Simulation summary

compound & symmetry & case & theory & result & observed \\
\hline
InAl$_2$SbAs$_2$ & Cm & - & MN15-L & calculated minimum direct band gap 1.539 eV & - \\
Al2GaAs3 & R3 & - & r2SCAN+D3(BJ) & calculated minimum direct band gap 1.620 eV & - \\
skippenite (Bi$_2$Se$_2$Te) & R-3m & under +1.2% shear between [1-100] and [11-20] & DD-r2SCANH & calculated minimum direct band gap 1.204 eV & unstrained Bi2Se2Te (alloy, R-3m): band gap 0.25 eV (ARPES at 10-80 K) \\
chalcopyrite zinc silicon diarsenide & I-42d & at a pressure of 6 GPa & DD-RSH-CAM & calculated minimum direct band gap 1.569 eV & ZnSiAs2 (I-42d) at ambient pressure: smallest direct gap 2.12 eV (300 K, reflectance spectra) \\
CsLuScF$_7$ & Amm2 & - & HSE06 hybrid DFT & calculated minimum direct band gap 8.316 eV & - \\
SnGe$_5$S$_2$Te$_4$ & Cm & -1% [100] uniaxial strain & HSE06 hybrid DFT & calculated minimum direct band gap 0.814 eV; total energy per atom referenced to zero strain 0.397 meV/atom; uniaxial tensile stress (negative in compression) -0.486 GPa & - \\
OsSb$_4$ & C222$_1$ & - & HSE06 hybrid DFT & calculated minimum direct band gap 1.149 eV & - \\
Sn$_2$WMoS$_8$ & P3m1 & - & HSE06 hybrid DFT & calculated minimum direct band gap 1.284 eV & - \\
InGaAl2P4 & Cm & -4.5% biaxial strain in the (001) plane & PBE0 & calculated minimum direct band gap 2.863 eV & - \\
LaLuNb$_2$O$_8$ & I-4 & - & HSE06 hybrid DFT & calculated minimum direct band gap 5.650 eV & - \\
Ga2AlPSb2 & P3m1 & - & TPSSh & calculated minimum direct band gap 0.805 eV & - \\
NaBiHf$_2$O$_6$ & Imm2 & - & HISS+SOC & calculated minimum direct band gap 4.752 eV; harmonic average of the effective mass of holes over crystal directions 1.503 m₀; shear modulus (VRH average) 86.89 GPa; isotropic Young's modulus in the Voigt–Reuss–Hill (VRH) scheme 214.8 GPa; Hill-averaged Poisson ratio 0.236; polycrystalline longitudinal elastic wave velocity v$_l$ 5.393 km/s & - \\
Zn6S5Se & P3m1 & - & r2SCAN meta-GGA & calculated minimum direct band gap 2.171 eV & - \\
LiZrNO & P-6m2 & - & r2SCAN50 & calculated minimum direct band gap 5.571 eV & - \\
CsK$_3$Cl$_4$ & Cmmm & - & rVV10 & calculated minimum direct band gap 4.456 eV & - \\
CaTl$_2$GeSe$_4$ & I-42m & - & r2SCAN meta-GGA & calculated minimum direct band gap 1.154 eV & - \\